{"formula": "C4H8I4Sn", "sg": "P-421c, tetragonal", "case": "+0.5% (110) biaxial strain", "expt.": "unstrained C4H8I4Sn (P-421c): volume = 19.25 Å³/atom (298 K, diffraction)", "xc": "r²SCAN+D3(BJ)", "volume per atom [A^3/atom]": 19}